Ti$_2$IrB$_2$ in #58 / r²SCAN / V/N: 11 Å3/atom
LaPdCuGa2 in P4/nmm / PBEsol / V/N: 19 Å3/atom
V5Se8 in C2/m / r²SCAN+rVV10 / V/N: 19 Å3/atom
AgPt$_2$Se$_3$ in #164 / r²SCAN+rVV10 / V/N: 20 Å3/atom
Nd2PdSb4 in P-4m2 / r²SCAN+rVV10 / V/N: 27 Å3/atom
La$_{12}$Ni$_6$Zn in #204 / r²SCAN / V/N: 28 Å3/atom
C$_2$N$_2$Se in #64 / r²SCAN+rVV10 / V/N: 20 Å3/atom [measured: C2N2Se (Pbca): volume 18.94 Å³/atom (200 K, diffraction)]
CuMg$_2$InTe$_4$ in #121 / r²SCAN+rVV10 / V/N: 32 Å3/atom
HfCuGe$_2$ in #129 / r²SCAN / V/N: 16 Å3/atom
W$_{18}$Se$_{35}$S in #156 / r²SCAN+rVV10 / V/N: 21 Å3/atom
MgF2 in Pa-3 / r²SCAN+rVV10 / V/N: 10 Å3/atom [measured: MgF2 (P42/mnm): volume 10.73 Å³/atom (diffraction)]
W$_7$Mo$_{24}$Fe in #225 / r²SCAN / V/N: 16 Å3/atom
Zn$_2$TeS in #122 / r²SCAN+rVV10 / V/N: 23 Å3/atom
RuAl$_2$ in #139 / r²SCAN / V/N: 14 Å3/atom
La$_5$Sb$_4$Te in #71 / r²SCAN+rVV10 / V/N: 35 Å3/atom
AlHf$_3$N$_4$ in #221 / r²SCAN+rVV10 / V/N: 11 Å3/atom
YAg$_7$Al$_5$ in #44 / r²SCAN / V/N: 17 Å3/atom
Pb15AuTe24 in P1, #1 / r²SCAN+rVV10 / V/N: 34 Å3/atom
PrTh in #166 / r²SCAN+D4 / V/N: 34 Å3/atom
Ti$_3$V in #71, NSP calculation / r²SCAN / V/N: 16 Å3/atom
TmYPd in #62 / r²SCAN / V/N: 25 Å3/atom
Sc$_2$ZrCo in #63 / r²SCAN / V/N: 20 Å3/atom
Mn$_{23}$GeF$_{48}$ in #1 / r²SCAN+U / V/N: 13 Å3/atom
Lu$_2$AgAl$_3$ in #166 / r²SCAN / V/N: 19 Å3/atom
ferric titanate in #63 / r²SCAN / V/N: 11 Å3/atom [measured: volume 11.32 Å³/atom (diffraction)]
KLaSiSe4 in P21 / r²SCAN / V/N: 30 Å3/atom
TiTa$_3$O$_6$ in #148 / r²SCAN+rVV10 / V/N: 13 Å3/atom
BaAg$_2$SnS$_4$ in #23 / r²SCAN+rVV10 / V/N: 25 Å3/atom [measured: volume 24.78 Å³/atom (diffraction)]
Ba$_3$Pt$_2$Bi$_3$ in #63 / r²SCAN+rVV10 / V/N: 31 Å3/atom
ThNi$_3$Si$_2$ in #12 / r²SCAN / V/N: 15 Å3/atom
Sc$_2$AlSe in #63 / r²SCAN / V/N: 21 Å3/atom
Ba$_{19}$In$_9$N$_9$ in #12 / r²SCAN / V/N: 31 Å3/atom [measured: volume 31.00 Å³/atom (293 K, diffraction)]